1. Ba2Y2Sn2O (I4/mmm, no. 139): MACE-MPA-0+D3(BJ) (machine-learned potential) B_0 43 GPa
2. Ni5Pt3 (I-4m2, no. 119): optPBE-vdW electronic density of states near the Fermi level (within about 0.2 eV) 1.670 states/eV per atom, degree of spin polarisation around E_F -49.83 %, maximum local spin moment 0.709 Bohr magnetons
3. RhAl3 (P63/mmc, no. 194): DFT (PBEsol) (remark: without LO-TO splitting) highest-frequency Γ mode without LO–TO splitting 384 cm-1
4. t-Se, +4.5% strain along the [11-20] axis, no transverse cell relaxation: rev-vdW-DF2 lowest optical phonon frequency at Γ (imaginary shown as negative) 112.7 cm-1
5. YVO4 (I41/amd, no. 141), under biaxial strain of -1% in the (100) plane: SCAN+rVV10 calculated bandgap energy 3.42 eV; vs measured: unstrained YVO4 (zircon, I41/amd): band gap 3.8 eV (single crystal, optical absorption and reflectance)
6. Li4NCl (R-3m, no. 166): DFT (PBEsol) (remark: without LO-TO splitting) highest-frequency Γ mode without LO–TO splitting 619 cm-1
7. Ba4Hf3O10 (I4/mmm, no. 139): MACE-MPA-0 (machine-learned potential) Hill shear modulus 74.95 GPa, aggregate Young's modulus Y (VRH) 189.7 GPa, second-order elastic constant C11 257.2 GPa, second-order elastic constant C12 73.01 GPa, second-order elastic constant C13 78.62 GPa, second-order elastic constant C33 239.5 GPa
8. Be2SbN3 (Cmc21, no. 36): PET-OMat-S (machine-learned potential) average volume per atom 9.9 A^3/atom
9. vacancy-ordered double perovskite Rb2SeBr6 (Fm-3m, no. 225): hybrid DFT (HSE06) average volume per atom 34.5 A^3/atom
10. Mn2V3GaS8 (R-3m, no. 166): DFT (r2SCAN) (remark: not the ground state) heat of formation -1.11 eV/atom
11. PtN2O2 (R-3m, no. 166), +2.4% strain along the [1-100] axis, no transverse cell relaxation: DFT (LDA) calculated bandgap energy 1.32 eV
12. SrCu4P3 (P4/mmm, no. 123): optB86b-vdW electronic density of states near the Fermi level (within about 0.2 eV) 0.289 states/eV per atom